Compound, Symmetry, System, Theory, Volume [A^3/atom], measured
BeCuO2, No. 115, -, r2SCAN+U, 8.7, -
Bi2IrTe6V, No. 12, -, r2SCAN+rVV10, 28.5, -
BGaRh2, No. 164, -, r2SCAN, 12.6, -
Ba2CoFe2O7, No. 113, -, r2SCAN+U, 16.3, -
HfNb2O7, Cm, -, r2SCAN+rVV10, 14.0, -
Ba3InN4Sc, No. 15, -, r2SCAN, 24.5, -
CuLa2O6Ti, No. 14, -, HSE06, 12.3, -
Mg2N4SiZn2, No. 2, spin-restricted, r2SCAN, 11.3, -
Pd12TiY3, No. 229, -, r2SCAN, 16.6, -
PbZrS3, Pnma, -, r2SCAN, 24.6, volume = 23.63 Å³/atom (diffraction)
Ni2ZrS4, Cm, -, r2SCAN, 17.5, -
AlGa3N4, No. 121, -, HSE06, 11.1, -
FeHf2N5Zr, No. 12, -, r2SCAN, 12.2, -
CoWO3(BO3), P-3, -, r2SCAN+U, 10.2, -
Ta2O2N, P21/m, no spin, r2SCAN, 12.4, -
Ni3TiTe5, P21/m, -, r2SCAN+rVV10, 23.3, -
Bi2CoCuO6, No. 8, -, r2SCAN+U+rVV10, 12.0, -
MoO3Sn, No. 14, -, r2SCAN+rVV10, 14.2, -
Ca3Co5Al2Si5, Pmm2, -, r2SCAN, 15.6, -
V3NiSb5, C2/m, -, r2SCAN+rVV10, 20.8, -
HfLaO5Sc, No. 43, -, r2SCAN, 13.5, -
CuIn3Si2, No. 1, -, r2SCAN, 21.9, -
CoSi, No. 14, -, r2SCAN, 10.5, -
Rh3V2O10, P42/mnm, -, r2SCAN+rVV10, 10.1, -